Crystal	Space group	Method	Atomic volume [Å^3/atom]	measured
NpCl3	Cmcm	r2SCAN+rVV10	24.8	NpCl3 (P63/m): volume 25.36 Å³/atom (diffraction)
orthorhombic CuZn2Al	Pmmn, #59	DFT-r2SCAN	13.6	-
SrMgGa2Al2	P-3m1	DFT-r2SCAN	21.6	-
tetragonal Y2PoO2	I4/mmm, #139	DFT-r2SCAN	19.9	-